Computed values

Compound & Space group & Method & Remark & Result & observed \\
\hline
YZnAsO & P4/nmm, #129 & DFT-HSE06 & - & computed electronic band gap 1.8 eV & band gap = 1.9 eV (optical) \\
NaBaPt & F-43m, #216 & DFT-PBE & - & heat of formation -0.4 eV/atom & - \\
crystal of GeO2 with indium doping of 10^18.3 per cm³, thermally annealed at 800 °C following 1000 °C growth at anion share 0.9 under hydrogen at 10^−0.5 bar & - & VASP (PBEsol with hybrid band edges) & hydrogen from H2 or its compound with the anion, whichever gives it the lower chemical potential & thermal ionisation energy of the acceptor 0.112 eV & - \\
ThNiSn & F-43m & DFT-r2SCAN & - & heat of formation -0.7 eV/atom & - \\
Sr3AuH5 & Cmcm, #63 & DFT-r2SCAN & - & magnetic moment per atom 0.0 μB/atom & - \\
monoclinic HfO2 supercell containing 1 extra C and 2 extra F (model 595936) & - & our DFT code (PBEsol) & - & total energy change from the initial state -0.51 eV & - \\
cation-first junction between ZnCdSe2 and underlying GaInAs2 held at +0% strain & - & DFT-PBEsol & - & unsigned barrier strain 0.273 % & - \\
LuAgTe2 & R-3m, #166 & DFT-HSE06 & - & computed smallest direct gap 2.53 eV & - \\
ordered Na0.5Li0.5Cl & R-3m, #166 & DFT-r2SCAN & - & atomic volume 19 Å^3/atom & - \\
Hg4In3Ga5S16 & I-4 & r2SCAN+rVV10 & - & magnetic moment per atom 0.0 μB/atom & - \\
CaSn(BO3)2 & R-3, #148 & DD-r2SCANH with spin-orbit coupling & - & computed electronic band gap 7.8 eV & - \\
L12 ScIr3 & Pm-3m, #221 & DFT-r2SCAN & - & heat of formation -0.7 eV/atom & - \\